Formula; Symmetry; System; experiment; Theory; Remark; Result
WMoCoAl; F-43m; -; -; hybrid DFT (HSE06); without LO-TO splitting; highest zone-center phonon 331 cm-1
La2LuAlO6; R-3; -; -; HSE06+BSE; doubtful; "binding energy of the lowest direct exciton 0.567 eV; energy of the lowest bright exciton 5.593 eV; refractive index at 589 nm with excitons 2.129"
alpha-quartz SiO2; P3_221; -2% biaxial strain in the (0001) plane; "unstrained SiO2 (low-quartz, P3121): thermal conductivity 7.6 W/(m K) (298 K, average over crystal directions); unstrained SiO2 (quartz, P3121): thermal conductivity 7.25 W/(m K) (in the basal plane, 273 K); unstrained SiO2 (α-quartz, P3121): thermal conductivity 8.8 W/(m K) (single crystal, along c, 350 K)"; DFT-PBEsol; -; "lowest optical phonon at the zone centre (negative if imaginary) 128.8 cm⁻¹; mean lattice thermal conductivity at 300 K 7.107 W/(m K); lattice thermal conductivity across the c axis at 300 K 5.209 W/(m K); lattice thermal conductivity along the c axis at 300 K 10.90 W/(m K); mean lattice thermal conductivity at 300 K with a single isotope of each element 7.123 W/(m K)"
Si2C3; I-4m2; -; -; DFT (r2SCAN); -; "lowest optical phonon at the zone centre (negative if imaginary) 226.1 cm⁻¹; mean lattice thermal conductivity at 300 K 67.03 W/(m K); lattice thermal conductivity across the c axis at 300 K 72.91 W/(m K); mean lattice thermal conductivity at 300 K with a single isotope of each element 71.36 W/(m K)"
Al3NPAs; Imm2; -; -; DFT-PBEsol; doubtful; hole mass (harmonic mean over directions) 0.315 m_e
SrMnAs; P4/nmm; -; -; BEEF-vdW; not the ground state; magnetic moment 0.67 μB/atom
Zn2GeO4; Cmmm; -; Zn2GeO4 (R-3): volume 13.41 Å³/atom (diffraction); MS2; -; volume 10.4 Å³/atom
ordered LiIn0.5Al0.5Se2; I-4; -; -; DFT-PBEsol; -; "elastic constant C33 49.85 GPa; elastic constant C44 22.88 GPa; highest zone-centre vibration of the computed cell 361.1 cm⁻¹; Poisson's ratio (Hill average) 0.317; longitudinal speed of sound in a polycrystal 3.734 km/s; transverse speed of sound in a polycrystal 1.933 km/s"
h-BN; P63/mmc; -; BN (hexagonal layered, P63/mmc): smallest direct gap 6.36 eV (film, 300 K, photocurrent excitation spectroscopy); GW (G₀W₀@HSE06); -; computed smallest direct gap 6.899 eV
Pd3RuSi8; Pm-3m; -; -; hybrid DFT (HSE06); -; lowest optical phonon at the zone centre (negative if imaginary) 102.0 cm⁻¹
NbV2C2; R-3m; -; -; DFT (r2SCAN); -; "resistivity from phonons at 300 K (in the basal plane) 17.64 μΩ cm; resistivity from phonons at 300 K (along c) 16.07 μΩ cm; electron-phonon coupling constant λ 0.390; electrons' mean free path at 300 K 6.624 nm"
Y3PdAg2; P4/mmm; on the lattice of Sc3PdAg2; -; hybrid DFT (HSE06); -; density of states within about 0.2 eV of the Fermi level 0.572 states/eV per atom